Simulation summary

La2O2S in P-3m1 (temperature: 300, grain: 20) was studied in Boltzmann equation in PET-MAD, on a structure that the potential relaxed and DFT didn't, where its ratio of coherences' conductivity κC to total lattice thermal conductivity at 300 K (Boltzmann equation, machine-learned force field) equals 1.00 %, its relative contribution of four-phonon processes to the scattering of heat-carrying modes at 300 K, from the Boltzmann transport equation with a machine-learned potential equals 4.0 %, its thermal-conductivity-weighted median phonon mean free path at 300 K from the BTE with a machine-learning interatomic potential equals 68.2 nm, its 300 K lattice thermal conductivity (LTC) along a from the Peierls–Boltzmann equation using a machine-learned potential equals 9.87 W/m-K, its bb component of the lattice thermal conductivity tensor at 300 K (BTE with MLIP force constants) equals 9.87 W/m-K and its lattice thermal conductivity along the c axis at 300 K (BTE, MLIP) equals 8.11 W/m-K. As measured, it has a thermal conductivity of 0.05 W/(cm K), or 5 W/(m K) (hexagonal, single crystal). Within Boltzmann equation in PET-OMat, on a structure that the potential relaxed and DFT didn't, K2NaNi3O6 in P-1, #2 (temperature: 300) is found to have a ratio of coherences' conductivity κC to total lattice thermal conductivity at 300 K (Boltzmann equation, machine-learned force field) of 41.00 %, a relative contribution of four-phonon processes to the scattering of heat-carrying modes at 300 K, from the Boltzmann transport equation with a machine-learned potential of 13.0 %, a thermal-conductivity-weighted median phonon mean free path at 300 K from the BTE with a machine-learning interatomic potential of 7.3 nm, a 300 K lattice thermal conductivity (LTC) along a from the Peierls–Boltzmann equation using a machine-learned potential of 3.16 W/m-K, a bb component of the lattice thermal conductivity tensor at 300 K (BTE with MLIP force constants) of 1.00 W/m-K and a lattice thermal conductivity along the c axis at 300 K (BTE, MLIP) of 3.00 W/m-K. AgSi2P3 in Imm2, #44 (temperature: 300) was studied in Boltzmann equation in PET-MAD, on a structure that the potential relaxed and DFT didn't, where its ratio of coherences' conductivity κC to total lattice thermal conductivity at 300 K (Boltzmann equation, machine-learned force field) equals 0.96 %, its relative contribution of four-phonon processes to the scattering of heat-carrying modes at 300 K, from the Boltzmann transport equation with a machine-learned potential equals 12.1 %, its thermal-conductivity-weighted median phonon mean free path at 300 K from the BTE with a machine-learning interatomic potential equals 120.9 nm, its 300 K lattice thermal conductivity (LTC) along a from the Peierls–Boltzmann equation using a machine-learned potential equals 9.47 W/m-K, its bb component of the lattice thermal conductivity tensor at 300 K (BTE with MLIP force constants) equals 10.18 W/m-K and its lattice thermal conductivity along the c axis at 300 K (BTE, MLIP) equals 9.24 W/m-K. Within Boltzmann equation in PET-MAD, on a structure that the potential relaxed and DFT didn't, CuAlTeSe in Pmm2, #25 (temperature: 300) is found to have a ratio of coherences' conductivity κC to total lattice thermal conductivity at 300 K (Boltzmann equation, machine-learned force field) of 0.00 %, a relative contribution of four-phonon processes to the scattering of heat-carrying modes at 300 K, from the Boltzmann transport equation with a machine-learned potential of 17.0 %, a thermal-conductivity-weighted median phonon mean free path at 300 K from the BTE with a machine-learning interatomic potential of 102.5 nm, a 300 K lattice thermal conductivity (LTC) along a from the Peierls–Boltzmann equation using a machine-learned potential of 10.12 W/m-K, a bb component of the lattice thermal conductivity tensor at 300 K (BTE with MLIP force constants) of 10.59 W/m-K and a lattice thermal conductivity along the c axis at 300 K (BTE, MLIP) of 7.41 W/m-K. Within Boltzmann equation in PET-MAD, on a structure that the potential relaxed and DFT didn't, BaCu2O2 in I41/amd, #141 (temperature: 300) is found to have a ratio of coherences' conductivity κC to total lattice thermal conductivity at 300 K (Boltzmann equation, machine-learned force field) of 13.12 %, a relative contribution of four-phonon processes to the scattering of heat-carrying modes at 300 K, from the Boltzmann transport equation with a machine-learned potential of 16.4 %, a thermal-conductivity-weighted median phonon mean free path at 300 K from the BTE with a machine-learning interatomic potential of 8.4 nm, a 300 K lattice thermal conductivity (LTC) along a from the Peierls–Boltzmann equation using a machine-learned potential of 2.74 W/m-K, a bb component of the lattice thermal conductivity tensor at 300 K (BTE with MLIP force constants) of 2.74 W/m-K and a lattice thermal conductivity along the c axis at 300 K (BTE, MLIP) of 1.79 W/m-K. YScTe2Se2 in P-1, #2 (temperature: 300) was studied in Boltzmann equation in PET-MAD, on a structure that the potential relaxed and DFT didn't, where its ratio of coherences' conductivity κC to total lattice thermal conductivity at 300 K (Boltzmann equation, machine-learned force field) equals 12.90 %, its relative contribution of four-phonon processes to the scattering of heat-carrying modes at 300 K, from the Boltzmann transport equation with a machine-learned potential equals 6.1 %, its thermal-conductivity-weighted median phonon mean free path at 300 K from the BTE with a machine-learning interatomic potential equals 15.8 nm, its 300 K lattice thermal conductivity (LTC) along a from the Peierls–Boltzmann equation using a machine-learned potential equals 1.46 W/m-K, its bb component of the lattice thermal conductivity tensor at 300 K (BTE with MLIP force constants) equals 1.37 W/m-K and its lattice thermal conductivity along the c axis at 300 K (BTE, MLIP) equals 1.28 W/m-K. YAuO2 in R-3m, #166 (temperature: 300) was studied in Boltzmann equation in PET-MAD, on a structure that the potential relaxed and DFT didn't, where its ratio of coherences' conductivity κC to total lattice thermal conductivity at 300 K (Boltzmann equation, machine-learned force field) equals 0.88 %, its relative contribution of four-phonon processes to the scattering of heat-carrying modes at 300 K, from the Boltzmann transport equation with a machine-learned potential equals 10.9 %, its thermal-conductivity-weighted median phonon mean free path at 300 K from the BTE with a machine-learning interatomic potential equals 36.9 nm, its 300 K lattice thermal conductivity (LTC) along a from the Peierls–Boltzmann equation using a machine-learned potential equals 11.60 W/m-K, its bb component of the lattice thermal conductivity tensor at 300 K (BTE with MLIP force constants) equals 11.60 W/m-K and its lattice thermal conductivity along the c axis at 300 K (BTE, MLIP) equals 14.48 W/m-K. Ag2CdSnSe4 in I-4, #82 (temperature: 300) was studied in Boltzmann equation in PET-MAD, on a structure that the potential relaxed and DFT didn't, where its ratio of coherences' conductivity κC to total lattice thermal conductivity at 300 K (Boltzmann equation, machine-learned force field) equals 28.70 %, its relative contribution of four-phonon processes to the scattering of heat-carrying modes at 300 K, from the Boltzmann transport equation with a machine-learned potential equals 39.0 %, its thermal-conductivity-weighted median phonon mean free path at 300 K from the BTE with a machine-learning interatomic potential equals 3.9 nm, its 300 K lattice thermal conductivity (LTC) along a from the Peierls–Boltzmann equation using a machine-learned potential equals 0.43 W/m-K, its bb component of the lattice thermal conductivity tensor at 300 K (BTE with MLIP force constants) equals 0.43 W/m-K and its lattice thermal conductivity along the c axis at 300 K (BTE, MLIP) equals 0.40 W/m-K. In6WO12 in R-3 (temperature: 300) was studied in Boltzmann equation in PET-MAD, on a structure that the potential relaxed and DFT didn't, where its ratio of coherences' conductivity κC to total lattice thermal conductivity at 300 K (Boltzmann equation, machine-learned force field) equals 22.02 %, its relative contribution of four-phonon processes to the scattering of heat-carrying modes at 300 K, from the Boltzmann transport equation with a machine-learned potential equals 4.5 %, its thermal-conductivity-weighted median phonon mean free path at 300 K from the BTE with a machine-learning interatomic potential equals 17.4 nm, its 300 K lattice thermal conductivity (LTC) along a from the Peierls–Boltzmann equation using a machine-learned potential equals 2.53 W/m-K, its bb component of the lattice thermal conductivity tensor at 300 K (BTE with MLIP force constants) equals 2.53 W/m-K and its lattice thermal conductivity along the c axis at 300 K (BTE, MLIP) equals 3.91 W/m-K. Within Boltzmann equation in PET-MAD, on a structure that the potential relaxed and DFT didn't, PbBi2Te4 in R-3m, #166 (temperature: 300) is found to have a ratio of coherences' conductivity κC to total lattice thermal conductivity at 300 K (Boltzmann equation, machine-learned force field) of 15.82 %, a relative contribution of four-phonon processes to the scattering of heat-carrying modes at 300 K, from the Boltzmann transport equation with a machine-learned potential of 9.4 %, a thermal-conductivity-weighted median phonon mean free path at 300 K from the BTE with a machine-learning interatomic potential of 19.9 nm, a 300 K lattice thermal conductivity (LTC) along a from the Peierls–Boltzmann equation using a machine-learned potential of 1.37 W/m-K, a bb component of the lattice thermal conductivity tensor at 300 K (BTE with MLIP force constants) of 1.37 W/m-K and a lattice thermal conductivity along the c axis at 300 K (BTE, MLIP) of 0.46 W/m-K. Within Boltzmann equation in PET-MAD, on a structure that the potential relaxed and DFT didn't, LiCaN in Pnma, #62 (temperature: 300) is found to have a ratio of coherences' conductivity κC to total lattice thermal conductivity at 300 K (Boltzmann equation, machine-learned force field) of 9.23 %, a relative contribution of four-phonon processes to the scattering of heat-carrying modes at 300 K, from the Boltzmann transport equation with a machine-learned potential of 7.0 %, a thermal-conductivity-weighted median phonon mean free path at 300 K from the BTE with a machine-learning interatomic potential of 24.6 nm, a 300 K lattice thermal conductivity (LTC) along a from the Peierls–Boltzmann equation using a machine-learned potential of 4.80 W/m-K, a bb component of the lattice thermal conductivity tensor at 300 K (BTE with MLIP force constants) of 6.83 W/m-K and a lattice thermal conductivity along the c axis at 300 K (BTE, MLIP) of 5.41 W/m-K. famatinite-type In0.25Ga0.75N (temperature: 300) was studied in Boltzmann equation in PET-MAD, on a structure that the potential relaxed and DFT didn't, where its ratio of coherences' conductivity κC to total lattice thermal conductivity at 300 K (Boltzmann equation, machine-learned force field) equals 0.00 %, its relative contribution of four-phonon processes to the scattering of heat-carrying modes at 300 K, from the Boltzmann transport equation with a machine-learned potential equals 5.0 %, its thermal-conductivity-weighted median phonon mean free path at 300 K from the BTE with a machine-learning interatomic potential equals 214.3 nm, its 300 K lattice thermal conductivity (LTC) along a from the Peierls–Boltzmann equation using a machine-learned potential equals 79.16 W/m-K, its bb component of the lattice thermal conductivity tensor at 300 K (BTE with MLIP force constants) equals 79.16 W/m-K and its lattice thermal conductivity along the c axis at 300 K (BTE, MLIP) equals 70.28 W/m-K. In the lab, In0.25Ga0.75N (alloy, P63mc) shows a thermal conductivity of 2.8 W/(m K) (film, 608 nm, 295 K, time-domain thermoreflectance).